orthorhombic Ho<sub>3</sub>Pt<sub>4</sub>Si<sub>4</sub> in Immm, orthorhombic | GGA-PBE | V/N 17.7 Å3/atom
rhombohedral GaCrO<sub>2</sub> in R-3m, rhombohedral | r²SCAN+U | net spin moment 0.00 Bohr magnetons per atom
tetragonal LuScF<sub>6</sub> in I-4m2, tetragonal | HSE | theoretical energy gap 8.64 eV
orthorhombic CsCu<sub>2</sub>Br<sub>3</sub> in Cmcm, orthorhombic | r²SCAN+rVV10 | V/N 27.9 Å3/atom [experiment: volume = 29.52 Å³/atom (diffraction)]
rhombohedral ScAsO<sub>3</sub> in R3m, rhombohedral | r²SCAN | V/N 14.5 Å3/atom
rhombohedral La<sub>2</sub>CoRuO<sub>6</sub> in R-3, rhombohedral, double counting: fixed, kelvin: 600 | PBEsol+DMFT at 600 K with a fixed double counting, paramagnetic | largest persistent on-site moment along one axis in the paramagnetic DMFT solution 2.7 μ_B | largest DMFT instantaneous on-site magnetic moment (z component) 2.78 μ_B
monoclinic NaF<sub>2</sub> in C2/m, monoclinic | r²SCAN+rVV10 | theoretical minimum direct band gap 2.29 eV
tetragonal RbAgHgTe<sub>2</sub> in I-4m2, tetragonal | HSE | theoretical minimum direct band gap 1.06 eV
cubic SrSnO<sub>3</sub> in Pm-3m, cubic | r²SCANh | V/N 13.3 Å3/atom [experiment: SrSnO3 (Pnma): volume = 13.07 Å³/atom (diffraction)]
cubic PmPt<sub>6</sub>Bi in Fm-3m, cubic | r²SCAN | ΔH<sub>f</sub> -0.45 eV atom⁻¹
orthorhombic K<sub>2</sub>Ni<sub>3</sub>S<sub>4</sub> in Fmmm, orthorhombic | r²SCAN+rVV10 | ΔH<sub>f</sub> -0.86 eV atom⁻¹
monoclinic Lu<sub>4</sub>MnS<sub>7</sub> in Cm, monoclinic | r²SCAN | V/N 20.8 Å3/atom
hexagonal ErSF in P6<sub>3</sub>mc, hexagonal | GGA-PBE | calculated density 6.30 g/cc | energy above the convex hull of competing phases 18 meV per atom [experiment: ErSF (tetragonal PbFCl type, P4/nmm): density = 7.63 g/cm³ (X-ray density)]
orthorhombic CaPt in Cmcm, orthorhombic, no spin | r²SCAN | V/N 22.8 Å3/atom
Ba2CuFeS4 in P-1 | r²SCAN | maximum local magnetic moment 3.29 μ_B | saturation magnetisation μ_0M_s 0.01 T | magnitude of the spin polarization at the Fermi level 35 % | FM stabilisation energy against the most favourable competing order -169 meV per magnetic atom
TlMnCrO4 in P1 | r²SCAN+rVV10 | incompressibility 49 GPa